First-principles data

compound	space group	system	observed	method	remark	calculated lowest direct bandgap [eV]
InGaNAs	R3m	(11-20) surface plane, film thickness 7.4 Å	-	DFT-LDA	-	0.469
Cd2SSe	Pmn21	-	-	LAK	-	1.514
Mg2CdO3	I4/mmm	(110) surface plane, film thickness 6.7 Å	-	PBE0@PBE	-	4.487
1T-tin diselenide	-	isolated sheet, 2 ML	bulk SnSe2 (CdI2 type, P-3m1): smallest direct gap = 1.97 eV (single crystal, 77 K, allowed direct transitions, optical absorption edge)	PBE+D3(BJ)	-	0.945
wurtzite aluminum nitride	P6_3mc	(10-10) surface plane, film thickness 10.8 Å	bulk AlN (wurtzite, P63mc): band gap = 6.2 eV (300 K, direct)	DFT-LDA	-	2.844
AlNbN2Br2	Pm	isolated sheet, 1L	-	WC	-	1.938
Cs2AuCuO2	C2/m	(010) surface plane, film thickness 11.6 Å	-	r2SCANh	-	1.791
cadmium indium selenide (CdIn2Se4)	I-42m	(101) surface plane, film thickness 15.9 Å	bulk CdIn2Se4 (β): smallest direct gap = 1.49 eV (300 K, unpolarized, absorption)	HSE06@PBE	-	1.596
Ga2Al3P2As3	Imm2	(100) surface plane, film thickness 5.9 Å	-	PBE+D3	-	0.552
perovskite calcium titanate	Pnma	(001) surface plane, film thickness 5.3 Å	bulk CaTiO3 (orthorhombic perovskite, Pnma): smallest direct gap = 3.5 eV (Gamma-Gamma, approximate)	r2SCAN meta-GGA	-	3.590
orthorhombic tridymite (silica)	C222_1	-	SiO2 (P42/mnm): optical gap = 8.75 eV (single crystal, 290 K, optical absorption threshold)	HSE06@PBE	-	7.427
yttrium tantalate (YTaO4)	P2_1/c	(010) surface plane, film thickness 4.9 Å	bulk YTaO4 (C2/c): band gap = 5.0 eV (transmittance)	RPBE	-	4.457
AlBN2	P3m1	(11-20) surface plane, film thickness 4.3 Å	-	HSE06 hybrid DFT	-	3.141
InGaSSe	R3m	isolated sheet, 4 ML	-	PBE0@PBE	-	1.809
Sb2Se2Te	R-3m	isolated sheet, 1L	-	PBE+D3(BJ)	-	1.079
rocksalt barium oxide	Fm-3m	-	smallest direct gap = 3.98 eV (NaCl type, single crystal, 2 K, direct gap at X point)	DFT (PBEsol)	-	1.858
thenardite-type silver sulfate	-	(001) surface plane, film thickness 12.3 Å	-	LAK	-	1.804
MgZn2O3	P3m1	(11-20) surface, 8.2 Å film	MgZn2O3 (alloy, P63mc): band gap = 3.99 eV (film, optical transmission)	HSEsol	-	3.247
GST (Ge2Sb2Te5)	Cm	(010) surface plane, film thickness 12.0 Å	bulk Ge2Sb2Te5 (alloy, P-3m1): optical gap = 0.5 eV (optical absorption edge)	WC	-	0.615
KSb2	C2/m	-	-	DFT (PBE)	doubtful: the gap is so narrow that the bands may be crossed or inverted	0.698
HfZrSe4	C2/m	sheet, 1 layer	-	HSE06@PBE	-	1.248
ordered Mg0.5Hg0.5Te	R3m	-	-	r2SCAN meta-GGA	-	0.599
ScGaAlN3	P3m1	(11-20) surface plane, film thickness 8.1 Å	-	DFT (PBEsol)	-	1.847
2H-zinc selenide	-	-	band gap = 2.83 eV (wurtzite)	HSE06@PBE	-	2.178
arsenic triselenide (As2Se3)	P2_1/c	isolated sheet, 3 ML	bulk As2Se3 (phase not stated): smallest direct gap = 2.0 eV (single crystal, 300 K, optical absorption)	PBE+D3(BJ)	-	1.120
Sr2GaSbO6	I4/m	(100) surface plane, film thickness 5.5 Å	-	r2SCAN meta-GGA	-	2.660
Y2HfO5	Cmcm	(001) surface plane, film thickness 10.9 Å	-	HSE06@PBE	-	4.694
lithium indium oxide (LiInO2)	I4_1/amd	(100) surface plane, film thickness 8.7 Å	-	HSE06@PBE	-	3.492
SnSi5	Imm2	(010) surface, 11.9 Å film, hydrogen-capped	-	GLLB-SC	-	1.106
zincblende zinc telluride	-	(110) surface plane, film thickness 8.6 Å	bulk ZnTe (F-43m): band gap = 2.39 eV (2 K)	LDA+U	-	1.942
thallium iodide (TlI)	-	thin (110)-oriented layer, approx. thickness 15 Å, In instead of the outermost Tl	-	HSE06@PBE	-	1.846
potassium lutetium sulfide (KLuS2)	R-3m	(11-20) surface plane, film thickness 6.0 Å	-	HSE06@PBE	-	3.052